DFT results

Q: What does HSE06 give for Sc₂InS (R-3m) (remark: without LO-TO splitting)?
A: The highest-frequency Γ mode without LO–TO splitting is 365 cm^-1.

Q: What does optB88-vdW give for Hf₃Ti₂In₃ (Immm)?
A: The near-Fermi-level density of states (DOS, window half-width ≈ 0.2 eV) is 0.822 states/eV per atom.

Task: estimate the HSE06 result for CoNiCu₃ (Imm2).
Answer: near-Fermi-level density of states (DOS, window half-width ≈ 0.2 eV) 0.250 states/eV per atom, spin polarization P close to the Fermi level -19.40 % and largest local spin magnetic moment μ_spin 2.233 μB

Task: estimate the HSE06+SOC result for GdSF (P4/nmm).
Answer: largest local spin magnetic moment μ_spin 6.816 μB and magnitude of the largest atomic orbital magnetic moment 0.010 μB

Task: estimate the PBEsol+DMFT result for VSe₂ (R3m) (at 0.5 GPa).
Answer: max. long-lived d moment (PM state) 0.579 μB, max. d-shell μ_inst 1.872 μB and quasiparticle mass enhancement 1.601

Task: estimate the PBEsol result for D0a TaNi₃ (-1.5% biaxial strain in the (001) plane).
Answer: average volume per atom 11.7 Å³/atom
In experiments on unstrained TaNi3 (Pmmn), the volume is 12.34 Å³/atom (diffraction).

Q: What does LDA give for InF3 (R-3c) (-2% biaxial strain in the (0001) plane) (remark: doubtful)?
A: The hole effective mass (harmonic mean over directions) is 5.741 m₀.

Q: What does HSE06 give for Ni₂Ag₂In₅Bi (P3m1) (+3% biaxial strain in the (0001) plane)?
A: The near-Fermi-level density of states (DOS, window half-width ≈ 0.2 eV) is 0.328 states/eV per atom, the energy relative to the unstrained structure is 12.04 meV/atom and the average in-plane stress (σ_xx + σ_yy)/2 (tensile > 0) is 2.952 GPa.

Task: estimate the PBEsol result for Ca3MnBi2O9 (P-3m1).
Answer: near-Fermi-level density of states (DOS, window half-width ≈ 0.4 eV) 0.091 states/eV per atom, spin polarization P close to the Fermi level 8.52 % and largest local spin magnetic moment μ_spin 2.659 μB

Q: What does PBEsol give for MgLa₂HfO₆ (R3)?
A: The photon energy at which the absorption coefficient reaches 10 μm⁻¹ is 4.843 eV, the reflectivity at 589 nm is 15.36 %, the RI at 589 nm is 2.289, the k at 589 nm is 0.000, the RI at 193 nm is 2.635 and the k at 193 nm is 0.893.

Task: estimate the r²SCAN result for Mg₃CdZnSeTe₄ (Cm) (remark: without LO-TO splitting).
Answer: highest-frequency Γ mode without LO–TO splitting 279 cm^-1

Task: estimate the r²SCAN result for CsHgSbCl₆ (P312).
Answer: calculated minimum direct band gap 2.885 eV

Q: What does PET-MAD-S 1.6 (machine-learned potential) give for PtCu₃ (P4/nmm) (-1.2% biaxial strain in the (001) plane)?
A: The energy relative to the unstrained structure is 1.296 meV/atom and the average in-plane stress (σ_xx + σ_yy)/2 (tensile > 0) is -1.466 GPa.

Q: What does PET-OMat-S (machine-learned potential) give for Bi5As4S (Immm) (remark: without LO-TO splitting)?
A: The highest-frequency Γ mode without LO–TO splitting is 169 cm^-1.

Task: estimate the PBEsol result for MnAu₂Ga (Pmmm).
Answer: magnetic moment per atom 0.00 μ_B/atom

Q: What does SOGGA11 give for SnGe4Se5 (Immm)?
A: The enthalpy of formation is -0.22 eV/atom.